## ScAl$_{6}$GaN$_{8}$ (P3m1), under uniaxial strain of +2.4% in the [0001] direction
DD-RSH-CAM results
calculated band gap E$_{g}$: 4.6 eV

## FeSbO$_{4}$ (iron antimonate) (I4$_{1}$md), +2.4% biaxial strain parallel to (001)
r2SCAN+rVV10 results
calculated band gap E$_{g}$: 1.3 eV

## A15 V$_{3}$Ge (Pm$\bar{3}$n), +1.12% [001]/[110] shear strain
PBEsol results
calculated band gap E$_{g}$: 0.0 eV
expt.: unstrained V3Ge (Pm-3n): band gap 0 eV (a metal, no gap)

## Ca3Ag2Ga (P4/mmm)
HSE06 results
remark: without LO-TO splitting
highest optical phonon frequency at Γ: 164 cm⁻¹